First-principles data

| crystal | symmetry | system | method | remark | calculated band gap [eV] | experimental value |
|---|---|---|---|---|---|---|
| 2H-tin disulfide | - | -1% uniaxial deformation along [11̄00] | PBE+D3(BJ) | - | 1.2 | SnS2 (P-3m1): band gap 2.22 eV (single crystal, n-type, grown by chlorine vapor transport) |
| cesium platinum carbide (Cs₂PtC₂) | P3̄m1 | - | HSE06@PBE | - | 2.0 | - |
| ordered WSe₁.₅S₀.₅ | Cm | +2.4% biaxial (001) strain at constant perpendicular cell length | HSE06@PBE | - | 1.2 | - |
| Nb₂CN | P4/mmm | (001)-plane biaxial strain: +1% | AM05 | - | 0.0 | - |
| rubidium sodium aluminum fluoride (Rb₂NaAlF₆) | Fm3̄m | using the K₂NaAlF₆ cell parameters | PBE+D3(BJ) | - | 7.8 | - |
| ScNbSi4 | F222 | - | GGA-PBE | - | 0.0 | - |
| scandium zinc tin oxide (Sc₂ZnSnO₆) | P6̄m2 | P = 8 GPa | revPBE | - | 0.5 | - |
| SbTaSe4 | P-6m2 | - | LDA | - | 0.0 | - |
| wurtzite Si₀.₅Ge₀.₅ | - | - | HSE06@PBE | - | 1.0 | Si0.5Ge0.5 (alloy, amorphous): optical gap 1.45 eV (film, hydrogenated a-Si,Ge:H, about 50 at.% Ge, glow discharge, Tauc plot) |
| Al3PAs2 | I-4m2 | +0.75% uniaxial strain along [100] | LDA | - | 1.3 | - |
| Pd3Cu3Sb2 | R-3m | at 4 GPa | LAK | - | 0.0 | - |
| Mg₂TiSiO₆ | R3 | - | LDA | - | 3.4 | - |
| matlockite-type CaFCl | - | - | GGA-PBEsol | - | 5.5 | - |
| lanthanum scandium aluminum oxide (La₂ScAlO₆) | P4/mmm | P = 3 GPa | rSCAN | - | 3.4 | - |
| PbSrTi2O6 | Fm-3m | - | revPBE | - | 2.0 | Pb0.5Sr0.5TiO3 (alloy): optical gap 3.55 eV (film) |
| ordered Ga₀.₅Al₀.₅N | P3m1 | - | HSE06@PBE | - | 4.1 | - |
| ordered Ga₀.₅Al₀.₅P₀.₅Sb₀.₅ | Pmm2 | (010)-plane biaxial strain: +2% | PBE0 | doubtful: the step to a band edge, which was taken from another method's bands, may not hold here | 1.3 | - |
| hexagonal molybdenum phosphide | - | +2% biaxial (101̄0) strain at constant perpendicular cell length | GGA-PBE | - | 0.0 | unstrained MoP (P-6m2): band gap 0 eV (a metal, no gap) |
| FeIr2Ni4Ge | P4/mmm | -1.5% biaxial strain in the (100) plane | GGA-PBE | - | 0.0 | - |
| lead vanadium germanide (PbVGe₂) | P3m1 | using the PbSiGe₂ cell parameters | GGA-PBE | - | 0.0 | - |
| rubidium sodium sulfide (RbNa₅S₆) | Amm2 | (010)-plane biaxial strain: +1.5% | HSE | - | 1.9 | - |
| ordered GaTe₀.₃₇₅Se₀.₃₇₅S₀.₂₅ | Cm | +4.5% uniaxial deformation along [010] | HSE06@PBE | - | 0.9 | - |
| TaNb3P4 | C2 | -1.5% biaxial strain in the (001) plane | GGA-PBEsol | - | 0.0 | - |
| sodium iodide | Fm3̄m | -3% uniaxial deformation along [111] | r²SCAN | - | 4.4 | unstrained NaI (Fm-3m): band gap 5.9 eV (300 K, Tl-activated scintillator) |
| In₂GaP₂As | P3m1 | - | HSE03 | - | 1.0 | - |
| ordered Ba₀.₅Ca₀.₅ZrO₃ | P4/mmm | - | GGA-PBEsol | - | 3.2 | - |
| FeNiP2Br2 | Pm | -1.2% biaxial strain in the (001) plane | GGA-PBEsol | - | 0.0 | - |
| ordered Na₀.₅Li₀.₅S | P3m1 | - | PBEsol+D3 | - | 1.1 | - |
| tantalum molybdenum sulfide (TaMoS₄) | P6̄m2 | P = 0.5 GPa | PBE+D3(BJ) | - | 0.0 | - |
| SrHfO3 | P63/mmc | - | HSE | - | 5.3 | SrHfO3 (cubic perovskite, Pm-3m): band gap 6.1 eV |
| yttrium scandium indium nitride (YSc₄InN₆) | Cm | -3% uniaxial deformation along [010] | LDA | - | 0.4 | - |
| GeAs₂S₂Te₂ | I4̄m2 | - | GGA-PBE | - | 0.0 | - |